Computed values

When the (112̄0) surface of YFrO₂ [P6₃/mmc] (film 3.5 angstroms in thickness) is calculated with r2SCAN, the theoretical smallest direct gap is 2.941 eV.
We ran GW (G0W0@PBEsol) on the (001) surface of Li₂O (dilithium oxide) [P4₂/mnm] (film 4.6 angstroms in thickness) and found that its theoretical smallest direct gap is 5.325 eV.
When the (100) surface of HgPtCs₂Br₆ [I4/mmm] (film 15.6 angstroms in thickness) is calculated with HSE06, the theoretical smallest direct gap is 2.108 eV.
We ran HISS on the (010) surface of CuAlSSe [Cc] (7.6 Å film) and found that its theoretical smallest direct gap is 3.529 eV.
When the (010) surface of BaMgF₄ (barium magnesium tetrafluoride) [Cmcm] (film 7.2 angstroms in thickness) is calculated with HISS+SOC, the theoretical smallest direct gap is 9.639 eV. Measurements on bulk BaMgF4 (Cmc21) find an optical gap of 9.5 eV (absorption onset from transmission and excitation spectra).
When the (100) surface of AlGa₂In₂N₅ [C2] (film 3.7 angstroms in thickness) is calculated with HSE06, the theoretical smallest direct gap is 2.125 eV.
We ran N12-SX on the (112̄0) surface of K₃Cl₂I [P3̄m1] (film 9.2 angstroms in thickness) and found that its theoretical smallest direct gap is 4.438 eV.
We ran TASK on a nanosheet of MoO₂Cl₂ (dichlorodioxomolybdenum(VI)) [Cc] (1 ML) and found that its theoretical smallest direct gap is 2.937 eV.
When a nanosheet of TiZr₂HfS₈ [P2] (1 ML) is calculated with TPSS, the theoretical smallest direct gap is 0.882 eV.
We ran HSE06 on HgSr₂AsSb [Cmc2₁] and found that its theoretical smallest direct gap is 0.425 eV.
When a (111) film of Rb2ZrBr6 (about 12 Å thick (on the ordered crystal's own axes), with Cs for the outermost Rb) is calculated with r2SCAN, the theoretical smallest direct gap is 3.201 eV.
We ran HSE06 on the (010) surface of Al₂BAs₃ [Imm2] (film 11.4 angstroms in thickness) and found that its theoretical smallest direct gap is 1.557 eV.
We ran TASK on the (110) surface of zinc-blende beryllium polonide [F4̄3m] (film 6.2 angstroms in thickness) and found that its theoretical smallest direct gap is 2.869 eV.
We ran PBEsol on the (0001) surface of ilmenite-type zinc tin trioxide (film 9.4 angstroms in thickness) and found that its theoretical smallest direct gap is 2.056 eV. In the lab, bulk ZnSnO3 (R-3) shows an optical gap of 3.7 eV (at an unstated temperature, by optical absorption).
We ran HISS on the (010) surface of MgK₂H₃F [Immm] (film 10.1 angstroms in thickness) and found that its theoretical smallest direct gap is 3.704 eV.
When the (001) surface of orthorhombic caesium permanganate [Pnma] (film 7.9 angstroms in thickness) is calculated with PBEsol, the theoretical smallest direct gap is 2.296 eV.
When SrHOI [P63mc] is calculated with r2SCAN, the theoretical smallest direct gap is 4.144 eV.
We ran HSE06 on the (100) surface of TaZrN₃ [Pnma] (film 8.6 angstroms in thickness) and found that its theoretical smallest direct gap is 1.537 eV.
We ran PBEsol on the (110) surface of Fr2Pd3Te4 [Fmmm] (11.9 Å film) (remark: doubtful: the gap is so narrow that the bands may be crossed or inverted) and found that its theoretical smallest direct gap is 0.161 eV.
We ran HSE06 on the (112̄0) surface of LiSbO₃ (lithium metaantimonate) [R3̄c] (film 5.2 angstroms in thickness) and found that its theoretical smallest direct gap is 3.263 eV.
We ran mTASK on the (100) surface of CaAl2Se4 [I422] (7.4 Å film) and found that its theoretical smallest direct gap is 5.237 eV.
We ran HSE06 on the (112̄0) surface of Al₄GaN₂As₃ [R3m] (film 3.7 angstroms in thickness) (remark: doubtful: the cells may differ in a second way, such as a distortion that only some of them made, so their differences needn't come from the stated change) and found that its theoretical smallest direct gap is 2.571 eV.
We ran PBEsol on BaVAsO6 [P312] and found that its theoretical smallest direct gap is 1.412 eV.
When the (112̄0) surface of Ge₂STe [R3m] (film 4.0 angstroms in thickness) is calculated with PBEsol, the theoretical smallest direct gap is 0.948 eV.
When a nanosheet of ScBr₃ (scandium(III) bromide) [R3̄] (4-layer slab) is calculated with HSE06+D3 (remark: doubtful: the cell may not be fully relaxed), the theoretical smallest direct gap is 4.526 eV. Experiment gives bulk ScBr3 (R-3) an optical gap of 3.5 eV (p to d band edge, approximate, optical absorption).
We ran PBEsol on Ru₃Ti₂Sb₂ [R3m] and found that its theoretical smallest direct gap is 0.889 eV.
We ran HSEsol on the (001) surface of AgNO₃ (lunar caustic) [P2₁2₁2] (film 10.2 angstroms in thickness) and found that its theoretical smallest direct gap is 4.050 eV.
We ran rev-vdW-DF2 on a (100) film of HfO2 (about 7 Å thick) and found that its theoretical smallest direct gap is 3.872 eV.
When a sheet of BiTe2Br4 [P-1] (1 layer) is calculated with r²SCAN+rVV10, the theoretical smallest direct gap is 0.930 eV.
We ran HSEsol on Ga₄HgSb₄Te [R3m] and found that its theoretical smallest direct gap is 0.387 eV.
When a nanosheet of Ga₂SeS [R3m] (2-layer slab) is calculated with LDA, the theoretical smallest direct gap is 1.667 eV.
We ran HSE06 on the (010) surface of NaPSe₃ [C2/m] (film 7.7 angstroms in thickness) and found that its theoretical smallest direct gap is 2.234 eV.